Computed values

| compound | space group | system | method | result | observed |
|---|---|---|---|---|---|
| BaZnBO3F | P-6 | +2% biaxial strain in the (11-20) plane | DFT-HSE06 | calculated band gap 5.33 eV | unstrained BaZnBO3F (P-6): optical gap = 5.56 eV (UV cut-off) |
| CaVPt2Sn | I-4m2 | - | DFT-HSE06 | calculated band gap 0.00 eV | - |
| Mg5STe4 | I-4 | - | DFT-PBEsol | average electron effective mass 0.18 mₑ | - |
| In4PdNi3 | Im-3m | - | HSE12 | wavenumber of the lowest-lying optical phonon at the Brillouin zone centre (negative if imaginary) 70.10 1/cm | - |